First-principles data

In the lab, C6N6O3 (P21/c) shows a = 13.639, b = 8.899, c = 6.925 Å (single crystal, 293 K, single-crystal diffraction, on the paper's own axes). According to r2SCAN+D3(BJ), C6N6O3 (P21/c) (at 6 GPa) has a unit cell dimension a of 12.66 Å, a unit-cell parameter b of 8.178 Å, a c of 5.982 Å, a density of 2.194 g/cm^3, a ⟨d_NN⟩ of 1.269 Å and a shortest N nearest-neighbour distance of 1.150 Å.
At the DFT (r2SCAN) level, YScCu2O4 (P-3m1) (-3.6% biaxial strain in the (0001) plane, other dimensions held) (remark: doubtful) shows a harmonic mean of the directional hole effective masses of 1.498 mₑ.